Computed values

AlGaSb$_{2}$ in R3m, no. 160, neutral Sb vacancy defect ($\mathrm{Vac_{Sb}}$) (next to 3 Al and 1 Ga), 28-site supercell, all Δμ = 0 relative to the elemental phases | PBE+D3(BJ) (remark: doubtful: it includes the strain energy of another functional's geometry) | defect formation enthalpy ΔH$_{f}$ 3.3 eV
AgCuIn4 in Cmme, (110) surface, 4.7 Å film | PBEsol | surface energy σ 0.7 J m-2
Ag2PdSn in P21/m, (010) surface, 7.0 Å film | PBEsol (remark: doubtful) | density of states within about 0.2 eV of the Fermi energy 0.489 states/eV per atom
fcc lead | PBEsol | V/N 30 Å³ per atom [observed: volume = 30.32 Å³/atom (diffraction)]
InYB$_{2}$N$_{4}$(010) surface in Cm, no. 8, slab thickness = 4.3 Å | HSE06@PBE | calculated band gap 1.7 eV
TiGe$_{3}$O$_{8}$ in P3m1, no. 156 | LDA | V/N 21 Å³ per atom
rock-salt cadmium sulfide(001) surface in Fm$\bar{3}$m, no. 225, slab thickness = 5.4 Å | LAK (remark: doubtful: it includes the strain energy of another functional's geometry) | surface energy σ 0.3 J m-2
InGaY$_{2}$N$_{4}$(11$\bar{2}$0) surface in R$\bar{3}$m, no. 166, slab thickness = 5.0 Å | r²SCAN | mean nearest-neighbor separation 2.121 angstrom | extent of the slab's atomic coordinates along the surface normal 3.421 angstrom | shortest interatomic distance 1.887 angstrom
In$_{2}$SeS in R3m, no. 160 | r2SCAN+D3(BJ) (remark: doubtful: it includes the strain energy of another functional's geometry) | E$_{form}$ -0.7 eV/atom
Ni$_{4}$Pd(001) surface in C2/m, no. 12, slab thickness = 10.6 Å | MEAM (force field) | surface energy σ 2.0 J m-2
SnGeN$_{2}$ in Ima2, no. 46, substitutional Al on the Sn site ($\mathrm{Al_{Sn}}$), 1 of 8 replaced | r²SCAN | cell length a 5.632 angstrom | cell parameter along the b axis 7.740 angstrom | cell length c 5.083 angstrom | average bond length at the dopant site (3 nearest neighbors) 1.922 angstrom | per-atom volume change ΔV/V$_{0}$ -0.649 %
tetragonal yttrium dicarbide, substitutional Zr on the Y site ($\mathrm{Zr_{Y}}$), 1 of 8 replaced | r²SCAN | density of states within about 0.4 eV of the Fermi energy 0.262 states/eV per atom
InAg(11$\bar{2}$0) surface in P$\bar{6}$m2, no. 187, slab thickness = 9.5 Å | vdW-DF-cx | density of states within about 0.2 eV of the Fermi energy 0.342 states/eV per atom
silicon | PBE | V/N 21 Å³ per atom [observed: volume = 20.02 Å³/atom (diffraction)]
Y$_{3}$Sc$_{4}$N$_{7}$ in C2/m, no. 12, neutral F at an interstitial site ($\mathrm{F_{i}}$), 42-site supercell, all Δμ = 0 relative to the elemental phases | LDA (remark: doubtful: it includes the strain energy of another functional's geometry) | defect formation enthalpy ΔH$_{f}$ -1.6 eV
WMoSe4 in Pmma | r2SCAN+rVV10 | hole effective mass (harmonic mean over directions) 0.842 mₑ
Cs$_{4}$Sb$_{3}$AsP$_{2}$ in Cm, no. 8 | PBE | E$_{form}$ -0.4 eV/atom
InCu7O4 in P2/m, N substituting for O (4-fold site), 1 in 8 | PBE (remark: doubtful: it includes the strain energy of another functional's geometry) | substitution energy 2.2 eV
Ta2N in P-31m, (10-10) surface, 13.7 Å film | r²SCAN | density of states within about 0.2 eV of the Fermi energy 0.516 states/eV per atom
zinc-blende InP in F-43m, (110) surface, 8.4 Å film | revTPSS (remark: doubtful: it includes the strain energy of another functional's geometry) | surface energy σ 0.6 J m-2 [observed: surface energy = 0.86 J/m² (single crystal, (110) face, indentation bend fracture)]
TiHfSi$_{4}$ in Amm2, no. 38 | PBE | density of states within about 0.4 eV of the Fermi energy 0.275 states/eV per atom
Ti$_{2}$Si$_{3}$C$_{5}$ in R3m, no. 160 | PET-MAD-S 1.6+D3(BJ) (machine-learned potential) | bulk elastic modulus 189 GPa
zinc-blende InSb in F-43m, (110) surface, 14.1 Å film | PBE | calculated direct gap E$_{g}$,dir 0.409 eV [observed: bulk InSb (sphalerite, F-43m): band gap = 0.18 eV (at Γ)]
Bi$_{2}$AgIrLu$_{2}$ in R3m, no. 160, neutral Lu antisite on the Ag site ($\mathrm{Lu_{Ag}}$), 24 atoms per supercell | PBE (remark: doubtful: the average over energy may be far from the value at the Fermi level itself, and can even change the other way) | density of states within about 0.4 eV of the Fermi energy 0.274 states/eV per atom
lithium manganese arsenate(100) surface in I$\bar{4}$, no. 82, slab thickness = 12.4 Å | PBE | conduction band minimum below the vacuum level 4.6 eV
AlGa$_{2}$In$_{2}$Sb$_{5}$ in R3m, no. 160 | BLYP (remark: doubtful: it includes the strain energy of another functional's geometry) | E$_{form}$ -0.2 eV/atom
CuNi in P$\bar{6}$m2, no. 187 | PBEsol | cell length a 2.468 angstrom | cell length c 4.096 angstrom
SiGe$_{2}$N$_{4}$(010) surface in P2$_{1}$/m, no. 11, slab thickness = 6.0 Å | PBEsol | ionization potential (IP) 6.2 eV
RuIr, (110) film, about 8 Å thick ({100} on the underlying cubic axes), with Ni for the outermost Ir | LDA | work function 5.2 eV
SnSi$_{2}$Ge$_{3}$ in P3m1, no. 156 | PBEsol | bulk elastic modulus 69 GPa
aluminum niobate(010) surface in Pbcn, no. 60, slab thickness = 5.6 Å | PBEsol | calculated direct gap E$_{g}$,dir 4.015 eV
CoBaF$_{4}$ in Cmc2$_{1}$, no. 36, neutral Cu at an interstitial site ($\mathrm{Cu_{i}}$), 24 atoms per supercell | PBE | net spin magnetization integrated over the cell 11 Bohr magnetons | maximum local spin moment 2.615 Bohr magnetons